formula & space group & system & experiment & theory & remark & result \\
\hline
Ru (elemental ruthenium) & - & biaxially strained by -0.8% in the (0001) plane & unstrained Ru (P63/mmc): volume = 13.57 Å³/atom (diffraction) & SCAN & - & mean atomic volume 13.2 Å³/atom \\
RuNb$_{5}$Ge$_{2}$ & P$\bar{4}$m2 & - & - & r2SCAN+D3(BJ)-ATM & - & D(E) averaged from about 0.2 eV below to about 0.2 eV above E$_{F}$ 0.432 states/eV per atom \\
AlGaAsSb & Pmc2$_{1}$ & - & - & DFT (PBEsol) & - & bulk modulus B 60 GPa \\
YbTlSe$_{2}$ & P6$_{3}$/mmc & - & - & PBE0 & 4f levels left out & calculated min. direct gap 3.373 eV \\
NiCoHfSi$_{3}$ & R3m & biaxially strained by +1.5% in the (0001) plane & - & HSE06 hybrid DFT & - & calculated band-gap energy 0.00 eV \\
Ir$_{4}$CrV$_{3}$Ti$_{8}$ & Pm$\bar{3}$m & - & - & r2SCAN meta-GGA & - & magnetic moment 0.41 Bohr magnetons per atom \\
Am$_{2}$O$_{2}$BrCl & P4mm & - & - & r2SCAN meta-GGA & - & magnetic moment 2.00 Bohr magnetons per atom \\
Ga5RuU & P4/mmm & - & - & LDA (VWN) & not the ground state & magnetic moment 0.19 Bohr magnetons per atom \\